SevenNet-l3i5 (machine-learned potential) run on MoNbSi3C5 (space group R3m) finished: lowest optical phonon at the zone centre (negative if imaginary) = 60.11 cm⁻¹
GGA-PBEsol run on wolframite-type scandium tantalate, +2.4% strain along [010], no Poisson relaxation (remark: doubtful) finished: hole mass (harmonic mean over directions) = 3.533 m_e
BEEF-vdW run on KHSe (space group P21/m) (remark: doubtful: it relaxed to a cell whose proportions differ from the given one's by over 8%) finished: calculated smallest direct gap = 2.736 eV
PBEsol+SOC run on MnBa3Sb2O6 (space group P-3m1), pressure: 3 GPa finished: density of states within about 0.4 eV of the Fermi level = 0.198 states/eV per atom, largest spin moment on one atom = 4.142 μB, largest orbital moment on one atom, in size = 0.005 μB
vdW-DF3-opt1 run on Pd2S3 (space group R-3m) finished: calculated band gap = 0.00 eV
HSE06 run on CuSrGe3 (space group I4mm), constrained to the SrPdGe3 lattice finished: calculated band gap = 0.00 eV
GGA-PBEsol run on Hf2GaRbO6 (space group P4/mmm), pressure: 2.5 GPa finished: calculated band gap = 1.67 eV
HSE06+D3 run on Ga6TeSe2S3 (space group P3m1) finished: calculated smallest direct gap = 0.931 eV, median energy of the optical transitions = 6.053 eV
r²SCAN run on CrV7 (space group I4/mmm) finished: density of states within about 0.2 eV of the Fermi level = 1.533 states/eV per atom
r²SCAN run on ordered Hf0.5Ti0.5F3 (space group Fm-3m) finished: net moment = 0.25 μB per atom
GGA-PBEsol run on TaGaSrS5 (space group C2/c) (remark: without LO-TO splitting) finished: top optical phonon = 467 cm⁻¹
TASK run on Mg2PbSnSe2Te2 (space group P3m1), under biaxial strain of -2% in the (0001) plane finished: mean electron mass = 0.47 electron masses
GGA-PBEsol run on ordered Sb2S0.5Se2.5 (space group C2/m) finished: energy of formation = -0.20 eV per atom
PET-OMat-S+D3(BJ) (machine-learned potential) run on ordered GaTe0.5Se0.5 (space group P63mc) finished: shear modulus (Hill average) = 16.44 GPa, Young's modulus (Hill average) = 41.27 GPa, elastic constant C11 = 77.46 GPa, elastic constant C12 = 21.33 GPa, elastic constant C13 = 8.82 GPa, elastic constant C33 = 38.61 GPa
r2SCAN+SOC run on Sr2Ti2Sb2OF2 (space group I4/mmm) finished: volume = 19.7 Å³ per atom
r²SCAN run on Ga2Ba2O5 (space group Imma) finished: mean electron mass = 0.24 electron masses
SevenNet-l3i5 (machine-learned potential) run on InCd3 (space group Pm-3m) finished: lowest optical phonon at the zone centre (negative if imaginary) = 21.95 cm⁻¹
GGA-PBEsol run on BiGaNa (space group C2/m), +1.2% [100]/[010] shear strain finished: calculated band gap = 0.00 eV
TM run on In9Ir2La (space group P6/mmm) (remark: doubtful: it includes the strain energy of another functional's geometry) finished: energy of formation = -0.23 eV per atom
GAM run on InBiSb2O8 (space group I-4) finished: mean electron mass = 1.41 electron masses
r²SCAN run on Cr2La2C3 (space group C2/m) finished: volume = 15.2 Å³ per atom
mBEEF run on Ba4Mo2SO7 (space group C2/m) finished: calculated band gap = 0.00 eV
GGA-PBEsol run on MoReS4, nanosheet finished: work function = 4.44 eV
r²SCAN run on Sn2VO6 (space group P42/mnm) (remark: not the ground state) finished: mean electron mass = 2.32 electron masses
vdW-DF2 run on NaCl-type tin monosulfide, pressure: 3 GPa finished: volume = 26.1 Å³ per atom [observed: SnS (Fm-3m) at ambient pressure: volume = 24.39 Å³/atom (diffraction)]
r²SCAN run on Sc2TeS (space group R3m), +2% biaxial strain in the (10-10) plane finished: strain normal to the (10-10) plane = -1.291 %
GGA-PBEsol run on ordered Hf2IrAs0.75P0.25 (space group Cm), constrained to the Hf8Ni4As3P lattice finished: density of states within about 0.4 eV of the Fermi level = 0.585 states/eV per atom
GGA-PBEsol run on chalcopyrite zinc tin arsenide, under biaxial strain of +0.75% in the (001) plane finished: energy relative to the unstrained cell = 0.646 meV/atom, mean in-plane stress, positive in tension = 0.626 GPa
r²SCAN run on In3Ca (space group Pm-3m) finished: bulk modulus = 42 GPa
r²SCAN run on AlYSc2N4 (space group Cmm2) finished: hole mass (harmonic mean over directions) = 0.576 m_e, energy relative to the P4mm order = -34.02 meV/atom
SevenNet-0 (machine-learned potential) run on Ni3AgCuGa3 (space group Pmm2) finished: shear modulus (Hill average) = 23.78 GPa, Young's modulus (Hill average) = 67.00 GPa, Poisson's ratio (Hill average) = 0.409, longitudinal speed of sound in a polycrystal = 4.219 km/s, transverse speed of sound in a polycrystal = 1.657 km/s, elastic Debye temperature = 235.7 K
r²SCAN run on ZnCdHg3S2Te3 (space group Pm) finished: lattice constant a = 7.626 Å, lattice constant b = 4.384 Å, lattice constant c = 18.15 Å, density = 6.785 g/cm³, mean distance to the nearest neighbour = 2.615 Å, β of the conventional cell = 98.32 °